Calculated properties

crystal & space group & system & expt. & functional & result \\
\hline
InZr$_{2}$(10$\bar{1}$2) & P6$_{3}$/mmc, No. 194 & - & - & r²SCAN & work function Φ 3.84 eV \\
Ga$_{4}$ZnCo$_{2}$Ge & P2, No. 3 & - & - & r²SCAN+rVV10 & heat of formation -0.13 eV/atom \\
Al$_{6}$InCu$_{7}$O$_{14}$(11$\bar{2}$0) & P6$_{3}$/m, No. 176 & - & - & r²SCAN & IP 4.68 eV \\
Ir$_{2}$NiCoMg$_{2}$ & Cmcm, No. 63 & - & - & r²SCAN & magnetic moment 0.00 μB/atom \\
Zn23Cr7HfGeN32 & Cm & - & - & r²SCAN & B$_{0}$ 164 GPa \\
ordered Cs$_{0.5}$Na$_{0.5}$BaHgTeSeF & C2/m, No. 12 & - & - & r²SCAN & computed E$_{g}$^dir 1.69 eV \\
TaSbO$_{5}$ & Cc, No. 9 & - & - & r²SCAN & G-modulus 87 GPa; modulus of elasticity 216 GPa \\
Hf11N12 & P-3m1 & - & - & r²SCAN & heat of formation -1.82 eV/atom \\
MgCaLiSiN$_{3}$(11$\bar{1}$) & C2/m, No. 12 & - & - & r²SCAN & surface energy γ 1.33 J m⁻² \\
Rb2SiO3 & Cmce & - & - & r²SCAN & mass per unit volume 3.83 g/cm3; energy relative to the most stable decomposition products 15 meV per atom; atomization energy per atom 4.91 eV/atom \\
Ir$_{2}$MnReHf$_{4}$(11$\bar{2}$3) & R$\bar{3}$m, No. 166 & spin-restricted & - & r²SCAN & surface energy γ 2.76 J m⁻² \\
Nb$_{3}$Cs$_{2}$F$_{9}$ & C2/m, No. 12 & - & - & r²SCAN+rVV10 & mass per unit volume 4.54 g/cm3; energy relative to the most stable decomposition products -5 meV per atom; atomization energy per atom 5.19 eV/atom \\
YTe$_{2}$ & C2/m, No. 12 & - & - & r²SCAN & mass per unit volume 5.38 g/cm3; energy relative to the most stable decomposition products 53 meV per atom; atomization energy per atom 4.25 eV/atom \\
W$_{20}$Ta$_{26}$BaAs$_{4}$ & P4/mmm, No. 123 & - & - & r²SCAN+rVV10 & heat of formation -0.21 eV/atom \\
MgSO$_{4}$ & Cmcm, No. 63 & - & density = 2.96 g/cm³ (orthorhombic) & r²SCAN0 & computed E$_{g}$^dir 9.34 eV; mass per unit volume 3.07 g/cm3; energy relative to the most stable decomposition products -83 meV per atom \\
ordered In$_{0.5}$Al$_{0.5}$Sb & P$\bar{4}$m2, No. 115 & - & - & an optimally tuned hybrid (PBE-based) & tuned fraction of short-range exact exchange 27.5 %; Wannier function spread (tuning orbital) 4.33 Å² \\
Ta$_{2}$La$_{5}$O$_{12}$ & C2/m, No. 12 & - & - & a search for hops corrected in HSE06 (with a learned potential, which alone relaxed some or all structures) & E$_{m}$ (Cu_i, lowest-barrier path, HSE06) 1.14 eV \\
Sn$_{2}$Bi$_{2}$O$_{7}$ & P2$_{1}$2$_{1}$2$_{1}$, No. 19 & - & - & HSE & computed E$_{g}$^dir 3.77 eV \\
K2MgSnO4 & Pca21 & - & - & HSE & heat of formation -1.87 eV/atom \\
ordered MgIn$_{0.2}$Ga$_{1.2}$Al$_{0.6}$Te$_{4}$ & C2, No. 5 & - & - & derived from HSE06, and from the study of doping limits (r²SCAN, against HSE06's band edges) & Fermi energy range ΔE$_{F}$ between the two doping limits 0.19 eV \\
MoHf$_{4}$N$_{5}$ & I4/m, No. 87 & - & - & r²SCAN & B$_{0}$ 288 GPa \\
BiGa$_{24}$In$_{8}$P$_{31}$ & R3m, No. 160 & - & - & r²SCANh & heat of formation -0.46 eV/atom \\
zinc-blende MnTe & - & - & MnTe (P63/mmc): volume = 25.08 Å³/atom (diffraction) & r²SCAN+rVV10 & cell volume per atom 30.9 A^3/atom \\
LuBa$_{3}$LiSi$_{2}$N$_{6}$ & Cc, No. 9 & - & - & HSE & computed E$_{g}$^dir 2.93 eV \\
Sn$_{2}$Pd(110) & I4/mcm, No. 140 & - & - & r²SCAN & surface energy γ 0.48 J m⁻² \\
BaSr3Ti4O12 & I4mm & - & - & HSE & mass per unit volume 5.38 g/cm3; energy relative to the most stable decomposition products 5 meV per atom \\
CsAsSe2 & C2/c & - & - & r²SCAN & B$_{0}$ 12 GPa \\
Hf5Ir2Cu3AlSn4 & Imm2 & - & - & HSE & computed E$_{gap}$ 0.38 eV \\
CaPt2Al2 & I4/mmm & - & - & r²SCAN & B$_{0}$ 105 GPa \\
Bi$_{2}$Zr$_{10}$CaSrN$_{5}$ & Imm2, No. 44 & - & - & r²SCAN & B$_{0}$ 99 GPa \\
Sn$_{8}$Mg$_{16}$Ge$_{8}$AsN$_{31}$ & P1, No. 1 & - & - & HSEsol & magnetic moment 0.00 μB/atom \\
Nb$_{4}$Zr$_{2}$Sc$_{4}$GeC$_{8}$ & P2/m, No. 10 & - & - & r²SCAN & cell volume per atom 13.8 A^3/atom \\